Calculated properties

Crystal; Symmetry; System; Theory; Remark; Result; experimental value
SnGaF5; C2/c; -; HSE06+BSE; -; "reflectance (589 nm) 9.187 %; RI at 589 nm 1.870"; -
scandium indium sulfide (Sc3InS6); Cmc21; -; PBEsol; -; hole effective mass (harmonic mean over directions) 0.609 m_e; -
lanthanum selenide (La3Se4); R-3m; -; PET-MAD-S 1.6 (machine-learned potential); doubtful: it includes the strain energy of another functional's geometry; formation energy from the elements -2.2 eV per atom; La3Se4 (I-43d): formation enthalpy -1340 kJ/mol (298 K)
U2CoC2; I4/mmm; -; HSE06; -; "average DOS within approximately ±0.2 eV of the Fermi level 0.700 states/eV per atom; Hill-averaged shear modulus G_H 35.39 GPa; VRH Young's modulus 100.4 GPa; C11 286.7 GPa; C12 228.8 GPa; C13 124.3 GPa"; -
CaCu2In2S5; P1; -; PET-OMAD-S (machine-learned potential); -; cell volume per atom 22 Å³ per atom; -
Ba6MgPbO2; Fm-3m; +1% biaxial strain in the (001) plane; PET-MAD-S 1.6 (machine-learned potential); -; cell volume per atom 34 Å³ per atom; -
Ti4CoHg intermetallic; P4/mmm; -; MACE-MPA-0 (machine-learned potential); -; cell volume per atom 16 Å³ per atom; -
thorium manganese silicide (ThMn2Si2); I4/mmm; moments aligned in the same direction; LDA; -; "average DOS within approximately ±0.4 eV of the Fermi level 0.851 states/eV per atom; spin polarization ratio near the Fermi energy -22.99 %; highest spin magnetic moment among all atomic sites 1.544 μB"; ThMn2Si2 (tetragonal, I4/mmm): ordered moment 1.75 μB (for Mn)
TiRh4Al5 intermetallic; P4/mmm; -; rSCAN; -; average DOS within approximately ±0.2 eV of the Fermi level 0.324 states/eV per atom; -
S2Se4SnZr2; P3m1; -; MS-PBEl; -; hole effective mass (harmonic mean over directions) 0.293 m_e; -
SnPb5SeTe5; Cm; -; PET-OMAD-S (machine-learned potential); -; bulk modulus K 42 GPa; -
gadolinium yttrium oxide (GdYO4); Cm; in the LuYO4 lattice; r2SCAN; doubtful; hole effective mass (harmonic mean over directions) 2.073 m_e; -
Ge2TaTi6; P-62m; -; PET-MAD-S 1.6 (machine-learned potential); -; cell volume per atom 17 Å³ per atom; -
In2Al4As5P; P3m1; -; r2SCAN+D3(BJ); -; hole effective mass (harmonic mean over directions) 0.265 m_e; -
CdP2Si; I-42d; under biaxial strain of -0.75% in the (001) plane; RS-DDH; -; calculated direct band gap 2.011 eV; unstrained CdP2Si (I-42d): smallest direct gap 2.71 eV (300 K, reflectance spectra)
ordered Ga0.5In0.5P0.5As0.5; Pmm2; at a pressure of 0.5 GPa; GW (G0W0@HSE06); -; calculated band gap E_g 1.4 eV; -
N; P63/mmc; at a pressure of 0.5 GPa; r2SCAN+D3(BJ); doubtful: two programs disagree under rev-vdW-DF2; hole effective mass (harmonic mean over directions) 2.732 m_e; -
Ba4AsTe2I; I4/mmm; -; PBEsol; -; effective mass of electrons 0.31 m_e; -
P4SSc5; I4/mmm; -; r2SCAN; -; "volumetric mass density 3.404 g/cm³; ⟨d_NN⟩ 2.618 Å; lattice constant a 3.746 Å; c 26.48 Å; mean distance d_avg of the 6 nearest atoms from the P site 2.645 Å"; -
Al5AsInSb5; P3m1; -; OFR2; -; cell volume per atom 29 Å³ per atom; -
In7GaSb5As3; P3m1; -; PBEsol; -; formation energy from the elements -0.1 eV per atom; -
Co2S2SeSn; C2/m; -; r2SCAN; -; "volumetric mass density 6.249 g/cm³; ⟨d_NN⟩ 2.305 Å; lattice constant a 11.86 Å; lattice parameter b 6.710 Å; c 5.073 Å; cell angle beta (conventional cell) 90.74 degrees"; -
1T-NbSe2; P-3m1; -; HSE06+D3(BJ); -; "C13 22.01 GPa; C33 83.67 GPa; C44 36.06 GPa; Poisson's ratio ν_H in the Hill approximation 0.185"; -
sodium bismuth tungsten oxide (NaBiW2O8); C2/m; -; HSE06; -; formation energy from the elements -2.0 eV per atom; -